First-principles data

formula	space group	system	theory	remark	result	measured
hexagonal Tl (thallium metal)	P63/mmc	external pressure of 0.5 GPa	r²SCAN	-	density of states within about 0.2 eV of the Fermi level 0.407 states/eV per atom; mean Fermi velocity 11.50 10⁵ m/s	-
YScInN3	I4mm	-	PET-MAD-S 1.6 (machine-learned potential)	doubtful	mean lattice thermal conductivity at 300 K 6.820 W/(m K); lattice thermal conductivity across the c axis at 300 K 7.633 W/(m K); lattice thermal conductivity along the c axis at 300 K 5.194 W/(m K); mean lattice thermal conductivity at 300 K with a single isotope of each element 6.823 W/(m K)	-
beta-trilithium antimonide	-	[001], [110] shear strain component = +5.4%	LDA (VWN)	-	calculated band gap 0.58 eV	unstrained Li3Sb (β, Fm-3m): band gap = 1.25 eV
γ-cuprous bromide	-	external pressure of 1.5 GPa	PBE+D3	-	volume 22.2 Å³ per atom	CuBr (F-43m) at ambient pressure: volume = 23.03 Å³/atom (diffraction)
RuPd	P4/mmm	-	PET-OMAD-S (machine-learned potential)	-	volume 13.9 Å³ per atom	-
cubic Sc3PbSe4	Pm-3m	-	PET-OMAD-S (machine-learned potential)	-	formation energy -1.24 eV per atom	-
hexagonal ReC2	P63/mmc	-	GGA-PBEsol	-	calculated band gap 0.00 eV	-
antifluorite Li2Se	Fm-3m	-	GGA-PBEsol	-	volume 17.5 Å³ per atom	volume = 18.05 Å³/atom (diffraction)
tetragonal TiTa2NbN4	I-4m2	-	PET-OMAD-S (machine-learned potential)	without LO-TO splitting	highest zone-center phonon 626 cm⁻¹	-
AuCu3-type YIn3	Pm-3m	external pressure of 8 GPa	DFT-LDA	doubtful	mean Fermi velocity 6.781 10⁵ m/s	-
rhombohedral TiNbMoC2	R3m	-	GGA-PBEsol	without LO-TO splitting	highest zone-center phonon 641 cm⁻¹	-
D022 tantalum trialuminide	-	external pressure of 3 GPa	rev-vdW-DF2	-	density of states within about 0.2 eV of the Fermi level 0.150 states/eV per atom	-
cubic trilithium bismuthide	-	-	r²SCAN+D3(BJ)	-	volume 18.2 Å³ per atom	-
B1 rubidium bromide	-	external pressure of 3 GPa	GGA-PBE	without LO-TO splitting	highest zone-center phonon 111 cm⁻¹	RbBr (Fm-3m): highest zone-centre phonon = 88 cm⁻¹ (film, far-infrared transmission)
LaRh2Si2	I4/mmm	-	PET-OMAD-S (machine-learned potential)	-	shear modulus (Hill average) 75.08 GPa; Young's modulus (Hill average) 189.2 GPa; elastic constant C11 224.2 GPa; elastic constant C12 113.0 GPa; elastic constant C13 90.18 GPa; elastic constant C33 167.4 GPa	-
Na3As-type trilithium phosphide	-	-2% (0001) biaxial strain	GGA-PBEsol	doubtful	lattice constant c 7.517 Å; mean distance to the nearest neighbour 2.429 Å; longest distance from P to its first shell of neighbours 2.681 Å	unstrained Li3P (Na3As type, P63/mmc): a = 4.26, c = 7.58 Å
trigonal MgZnSe2	P3m1	-	r²SCAN	-	calculated smallest direct gap 2.241 eV	-
orthorhombic Si2CSn	Fmm2	ε = +2% along [001], all other strain components zero	GGA-PBEsol	-	energy relative to the unstrained cell 3.844 meV/atom; uniaxial stress, positive in tension 3.402 GPa	-
AlB2-type TaB2	P6/mmm	-3% biaxial strain in the (11-20) plane, other dimensions held	PET-MAD-S 1.6 (machine-learned potential)	-	lowest optical phonon at the zone centre (negative if imaginary) 441.6 cm⁻¹	-
InGaAlP3	P3m1	+0.8% uniaxial strain along [0001]	PET-OMAD-S+D3(BJ) (machine-learned potential)	-	energy relative to the unstrained cell 0.580 meV/atom; uniaxial stress, positive in tension 1.066 GPa	-
fcc iridium	-	external pressure of 8 GPa	PET-OMAD-S (machine-learned potential)	-	volume 13.8 Å³ per atom	Ir (Fm-3m) at ambient pressure: volume = 14.15 Å³/atom (diffraction)
cubic cadmium(II) sulfide	F-43m	external pressure of 4 GPa	GGA-PBEsol	-	elastic constant C44 22.56 GPa; Poisson's ratio (Hill average) 0.414; longitudinal speed of sound in a polycrystal 4.391 km/s; transverse speed of sound in a polycrystal 1.680 km/s; elastic Debye temperature 198.6 K	CdS (P63mc) at ambient pressure: longitudinal speed of sound = 4.47 km/s, Debye temperature = 215 K (from elastic constants, low-temperature limit, T = 0); CdS (hexagonal, P63mc) at ambient pressure: Poisson's ratio = 0.38 (polycrystal, 293 K); CdS (hexagonal, point group 6mm, P63mc) at ambient pressure: transverse speed of sound = 1800 m/s (single crystal, shear mode)
rock-salt titanium mononitride	-	-1.2% strain applied along the [110] axis	GFN1-xTB (tight binding)	-	energy relative to the unstrained cell 0.999 meV/atom; uniaxial stress, positive in tension -3.311 GPa	-
antifluorite rubidium sulphide	-	(001) biaxial strain, ε_∥ = +1.6%, ε_⊥ = 0	GGA-PBEsol	-	calculated smallest direct gap 2.349 eV	-